Simulation summary

ordered Ga1.5Al1.5BAs4 (R3m) | PET-MAD-S 1.6 (machine-learned potential) | ΔE_f -0.3 eV/atom
Bi4S3SeTe2 (R3m) | r2SCAN+rVV10 | ΔE_f -0.4 eV/atom
LaPdGa2Al4 (P4/mmm) | HSE | ΔE_f -0.7 eV/atom
BaSrMgMoO6 (F-43m) | r2SCAN+D3(BJ) | ΔE_f -2.9 eV/atom
Cu3PtNi2 (P3m1) | HSE | ΔE_f -0.1 eV/atom
CdAlCl4 (P-1) | r2SCAN+rVV10 | ΔE_f -1.6 eV/atom
ZrNiSi2 (P4/nmm) | PET-OMat-S (machine-learned potential) | ΔE_f -0.7 eV/atom
Rb3La3S3Te2Se (Cm) | GGA-PBEsol | ΔE_f -1.7 eV/atom
Sc3RuRh2Ga3 (P-62m) | PET-OMAD-S (machine-learned potential) | ΔE_f -0.8 eV/atom
Rb2Na2STe (P4mm) | PET-OMat-S (machine-learned potential) | ΔE_f -1.0 eV/atom
MgYPdGa (F-43m) | PET-MAD-S 1.6 (machine-learned potential) | ΔE_f -0.7 eV/atom
ordered In0.5Al0.5Sb0.25As0.75 (Cm) | r2SCAN+D3(BJ)+SOC | ΔE_f -0.4 eV/atom
AlZn3P2 (C2/m) | PET-MAD-S 1.6 (machine-learned potential) | ΔE_f 0.1 eV/atom
ordered Cs0.5Na0.5HI2 (I422) | GGA-PBEsol | ΔE_f -0.8 eV/atom
Ti2Ru3Al (Cmmm) | SevenNet-l3i5 (machine-learned potential) | ΔE_f -0.8 eV/atom
Hf5Ni (P4/mmm) | MACE-MPA-0 (machine-learned potential) | ΔE_f -0.1 eV/atom
Li2BaSrSb2 (P-3m1) | SCAN (remark: doubtful: it includes the strain energy of another functional's geometry) | ΔE_f -1.1 eV/atom
CuAu-type copper indium sulfide | HSE | ΔE_f -0.6 eV/atom; vs measured: CuInS2 (I-42d): formation enthalpy -222 kJ/mol, or -0.574 eV per atom (give or take 0.034, from 902 to 1,110 K, by Knudsen-cell mass spectrometry)
PbCdSn2S4 (P2/m) | LDA | ΔE_f -0.5 eV/atom
BaRhNiGa2 (I-4m2) | HSE | ΔE_f -0.6 eV/atom
Mg4Cu3In (P4/mmm) | vdW-DF-C09 | ΔE_f 0.0 eV/atom
BaCd4La (F-43m) | AM05 | ΔE_f -0.3 eV/atom
ordered MgTe0.5Se0.5 (P4/nmm), 4 + 4 superlattice | r²SCAN | ΔE_f -1.2 eV/atom
ordered Mg0.25Zn0.75O (R-3m) | rVV10 | ΔE_f -1.8 eV/atom